{"compound": "ZnAgBa", "space_group": "P-6m2", "method": "r2SCAN", "shear modulus [GPa]": 9, "modulus of elasticity in tension [GPa]": 25}
{"compound": "Li2Cr2O7", "space_group": "C2/c", "method": "Boltzmann equation in r2SCAN", "r2SCAN Boltzmann-equation mean phonon linewidth relative to frequency at 300 K [%]": 9.98}
{"compound": "YGe₃", "space_group": "Cmcm", "method": "r2SCAN+rVV10", "theoretical density [g/cm^3]": 6.23, "energy relative to the most stable decomposition products [meV/atom]": 31, "cohesive energy (E_coh) [eV/atom]": 4.64, "density of states at the Fermi level [per eV per atom]": 0.29}
{"compound": "Y₆TeO₁₂", "space_group": "R-3", "method": "Boltzmann equation in r2SCAN", "r2SCAN BTE coherent share of κ_lat at 300 K [%]": 7.00, "max-to-min anisotropy ratio of the phonon thermal conductivity at 300 K from r²SCAN BTE calculations": 1.30, "lowest principal lattice thermal conductivity at 300 K from the phonon Boltzmann equation with r2SCAN force constants [W/(m K)]": 5.83, "r2SCAN Boltzmann-equation mean phonon linewidth relative to frequency at 300 K [%]": 1.70, "r2SCAN direction-averaged lattice thermal conductivity κL at 300 K [W/(m K)]": 6.41}
{"compound": "barium magnesium tetrafluoride", "space_group": "Cmc2₁", "method": "r2SCAN", "a-axis lattice thermal conductivity at 300 K (r2SCAN, phonon BTE) [W/(m K)]": 1.98, "b-axis κl at T = 300 K obtained by solving the BTE with the r²SCAN functional [W/(m K)]": 1.26, "r2SCAN BTE lattice thermal conductivity along c at 300 K [W/(m K)]": 1.82, "phonon mean free path at 50% cumulative lattice thermal conductivity at 300 K (BTE, r2SCAN) [nm]": 16.6, "r2SCAN-BTE orientationally averaged lattice thermal conductivity at 300 K in the isotopically pure limit [W/(m K)]": 1.69, "4ph scattering rate Γ_4ph normalised by the total rate for heat-carrying modes at 300 K (BTE with r2SCAN force constants) [%]": 15.3}
{"compound": "SrCuO2(O2)", "space_group": "P-1", "system": "(100) surface", "method": "r2SCAN+U", "surface energy γ [J/m^2]": 0.47}
{"compound": "CoSc₆Te₂", "space_group": "P-62m", "method": "r2SCAN", "magnetic moment per atom [Bohr magnetons per atom]": 0.00}
{"compound": "AlScMgO₄", "space_group": "R3m", "method": "r2SCAN", "B0 [GPa]": 180, "expt.": "AlScMgO4 (rhombohedral YbFe2O4-type layered, R-3m): bulk modulus = 143 GPa (300 K, high-pressure synchrotron powder XRD)"}